Q: What does DFT-HSE06 give for ThZrGe2NbN7 (Cmm2)?
A: The calculated band gap is 3.15 eV.

Q: What does DFT-HSE06 give for WCs2O2Cl4 (Imm2)?
A: The calculated band gap is 4.17 eV.

Task: estimate the r²SCAN+U+rVV10 result for murdochite-type Ni6MnO8 (Fm-3m).
Answer: calculated band gap 2.32 eV

Q: What does DFT-HSE06 give for BeZn2Te3 (Cc)?
A: The calculated band gap is 2.82 eV.

Q: What does DFT-HSE06 give for NbSiO3N (Ima2)?
A: The calculated band gap is 3.50 eV.

Q: What does r²SCAN+rVV10 give for Cs2ZnHfTe4 (C2/c)?
A: The calculated band gap is 1.63 eV.

Task: estimate the DFT-r2SCAN result for Be2SiO4 (Pc).
Answer: calculated band gap 6.81 eV
In experiments on Be2SiO4 (R-3), the band gap is 8.5 eV (single crystal, 300 K, estimate from VUV reflection and luminescence excitation spectra).

Task: estimate the DFT-r2SCAN result for Zn2MgLu (Fm-3m).
Answer: calculated band gap 0.00 eV

Task: estimate the r²SCANh result for Ti2PoO6 (C2/c).
Answer: calculated band gap 3.78 eV

Q: What does DFT-HSE06 give for SnZn2Cs4GeTe8 (F222)?
A: The calculated band gap is 1.66 eV.

Task: estimate the DD-r²SCANH with spin-orbit coupling result for BaSiN2 (Cmce).
Answer: calculated band gap 4.81 eV
In the lab, BaSiN2 (Cmce) shows an optical gap of 4.1 eV (roughly, at an unstated temperature).

Task: estimate the DFT-r2SCAN result for NaCl-type VH.
Answer: calculated band gap 0.00 eV